First-principles data

MgTi3N (Pm-3m) was studied in r2SCAN meta-GGA, where its modulus of elasticity in shear equals 86 GPa and its elastic modulus equals 217 GPa.
Within HSE06 hybrid DFT, CrF6PdRb (F-43m, cubic) is found to have a total magnetic moment per atom of 0.6 Bohr magnetons per atom.
As3Ca3Pu2 (P6_3/mcm, hexagonal) was studied in DFT (PBE), where its largest local moment equals 5.39 μB, its net magnetization equals 0.73 T, its Fermi-level spin polarization magnitude equals 90 % and its FM stabilisation energy against the most favourable competing order equals 12 meV per magnetic atom.
CdHgSe2 (R3m, rhombohedral) was studied in r2SCAN+rVV10, where its gravimetric O2 uptake in the first step equals 10.2 %.
Li5AuO4 (I-4) was studied in r2SCAN meta-GGA, where its total magnetic moment per atom equals 0.0 Bohr magnetons per atom.
TiNbS2 (P-3m1) was studied in DFT (PBE), where its total magnetic moment per atom equals 0.0 Bohr magnetons per atom.
RbBe2PS (I4mm) was studied in G0W0 from r2SCAN, before the exciton, where its theoretical Eg (G0W0, no excitonic correction) equals 3.40 eV.
Within r2SCAN meta-GGA, YFeGeSi (Cmcm) is found to have a ΔHf of -0.6 eV atom⁻¹.
Within r2SCAN meta-GGA, Hf3Ni3Sb4 (I-43d, cubic) is found to have a ΔHf of -0.6 eV atom⁻¹.
Within r2SCAN+U, Co2Li3O11P3 (P1, triclinic) is found to have a volume per atom of 11 Å^3/atom.
As2MoNi (P6_3/mmc, hexagonal) was studied in r2SCAN meta-GGA, where its ΔHf equals -0.3 eV atom⁻¹.
Within r2SCAN meta-GGA, BeFe4P (P-3m1, trigonal) is found to have a largest local moment of 2.74 μB, a net magnetization of 1.77 T, a Fermi-level spin polarization magnitude of 25 % and a FM stabilisation energy against the most favourable competing order of 54 meV per magnetic atom.
AlGaLa2O6 (R-3, rhombohedral) was studied in DFT (PBE), where its ΔHf equals -3.0 eV atom⁻¹.
Within r2SCAN meta-GGA, CeCo4B4 (P42/nmc) is found to have a largest local moment of 0.83 μB, a net magnetization of 0.00 T, a Fermi-level spin polarization magnitude of 0.0 % and a FM stabilisation energy against the most favourable competing order of -13 meV per magnetic atom.
BaF2NiO (P4/mmm, tetragonal) was studied in r2SCAN+U fit to orders, Monte Carlo, where its antiferromagnetic ordering temperature T_N by total-energy mapping equals 236 K.
ZrTi2S6 (P-31m) was studied in HSE06 hybrid DFT, where its theoretical energy band gap equals 1.1 eV.
Within r2SCAN meta-GGA, sodium lanthanum oxide (C2/c, monoclinic) is found to have a volumetric mass density of 4.91 g/cc, a ΔE vs. competing phases of 26 meV/atom and an atomisation energy per atom of 5.54 eV atom⁻¹.
rock-salt lanthanum monotelluride (Fm-3m, cubic) was studied in vdW-DF3-opt2, where its volume per atom equals 33 Å^3/atom. When it is measured, the volume is 32.91 Å³/atom (diffraction).
NaNi2O6Te (C2, monoclinic) was studied in r2SCAN+U, where its volume per atom equals 13 Å^3/atom.
BaMgSb (P4/nmm, tetragonal) was studied in r2SCAN+rVV10, where its ΔHf equals -0.8 eV atom⁻¹.
Within DFT-LDA, AgF6Li (R-3, rhombohedral) is found to have a ΔHf of -1.5 eV atom⁻¹.
Within r2SCAN meta-GGA, AlInSe4Si (I-4, tetragonal) is found to have a total magnetic moment per atom of 0.0 Bohr magnetons per atom.
CsNpO4 (Cmcm) was studied in DFT (PBE), where its volumetric mass density equals 5.85 g/cc, its ΔE vs. competing phases equals -84 meV/atom and its atomisation energy per atom equals 5.52 eV atom⁻¹.
CdMgSn (P6_3mc, hexagonal) was studied in r2SCAN meta-GGA, where its total magnetic moment per atom equals 0.0 Bohr magnetons per atom.
Within r2SCAN meta-GGA, AgAs2P2Br (P-1) is found to have a ΔHf of -0.1 eV atom⁻¹.
LiScS2 (R-3m) was studied in r2SCAN meta-GGA, where its modulus of elasticity in shear equals 39 GPa and its elastic modulus equals 97 GPa.
LiHS (Ama2) was studied in r2SCAN meta-GGA, where its total magnetic moment per atom equals 0.0 Bohr magnetons per atom.
GeH6Si (R3m, rhombohedral) was studied in r2SCAN+D4, where its total magnetic moment per atom equals 0.0 Bohr magnetons per atom.
AlCaGaSe4 (I-4, tetragonal) was studied in HSE06 hybrid DFT, where its theoretical min. direct gap equals 3.72 eV and its volumetric mass density equals 3.96 g/cc.
lanthanum dioxide carbonate (Ama2, orthorhombic) was studied in r2SCAN meta-GGA, where its volumetric mass density equals 5.33 g/cc, its ΔE vs. competing phases equals 23 meV/atom and its atomisation energy per atom equals 6.74 eV atom⁻¹.
barium fluorozirconate (R-3, rhombohedral) was studied in HSE06 hybrid DFT, where its theoretical energy band gap equals 9.0 eV.
Within DFT (PBE), potassium vanadium trifluoride (Pm-3m, cubic) is found to have a volume per atom of 14 Å^3/atom.